Calculated properties

Ag4CdHgSn2S4Se4 (space group P1), at 1 GPa by DFT-PBEsol => cell volume per atom 25.0 Å³/atom
PtHf3S8 (space group P-3m1, No. 164) by MACE-MPA-0 (machine-learned potential) (remark: doubtful: it includes the strain energy of another functional's geometry) => formation energy -1.26 eV/atom
PtSeO4 (space group Cmcm, No. 63), under 2.5 GPa pressure by r²SCAN+rVV10 => cell volume per atom 11.5 Å³/atom
Sn2HfSSe5 (space group P3m1, No. 156), +1.5% uniaxial strain parallel to [1-100] by rev-vdW-DF2 => conduction-band effective mass 0.41 m_0
LaZrN2 (space group R-3m), +0.75% biaxial strain in the (0001) plane by rev-vdW-DF2 => theoretical VBM–CBM gap 0.00 eV
PbTh (space group P4/mmm, No. 123) by PET-OMat-S (machine-learned potential) => cell volume per atom 30.3 Å³/atom; vs experimental value: PbTh (I41/amd): volume = 29.15 Å³/atom (diffraction)
Rh2CoSe4 (space group C2/m, No. 12) by PBEsol+DMFT => max. long-lived d moment (PM state) 0.529 μB, highest instantaneous on-site magnetic moment of the d electrons 1.467 μB, quasiparticle mass enhancement 1.459
SnMg4SiO8 (space group P3m1, No. 156), -1% uniaxial strain parallel to [1-100] by DFT-r2SCAN => theoretical direct band gap 3.694 eV
TiHfAsSb (space group P63mc, No. 186) by DFT-r2SCAN => cell volume per atom 21.1 Å³/atom
Mo3Ta (space group Fm-3m, No. 225) by DFT-r2SCAN => c44 90.14 GPa, Poisson's ratio (Hill) 0.312, polycrystalline longitudinal elastic wave velocity v_l 5.809 km s⁻¹, transverse acoustic velocity v_T in polycrystalline form 3.037 km s⁻¹, elastic Debye temperature θ_D 399.9 K
C6Cl4O2 (space group P21/c), +4.5% biaxial strain in the (001) plane, other dimensions held by CHGNet 0.3.0+D3(BJ) (machine-learned potential) (remark: doubtful: it relaxed to a cell whose proportions differ from the given one's by over 8%) => avg. in-plane stress (+ = tension) 0.548 GPa
Mg2AuInS4 (space group Pmm2) by DFT-r2SCAN => theoretical VBM–CBM gap 0.50 eV
MoCa2SeO8 (space group I-4, No. 82) by DFT (LDA) => theoretical VBM–CBM gap 3.86 eV
In5MnPt6 (space group Immm) by v2-sregTM => net magnetization 0.37 μB per atom
Ba2CPNIBr (space group Pm, No. 6) by vdW-DF-C09 (remark: doubtful) => m_h* (harmonic average over directions) 1.757 m_0
CaFr4P2 (space group R-3m, No. 166) by DFT-r2SCAN => theoretical VBM–CBM gap 0.00 eV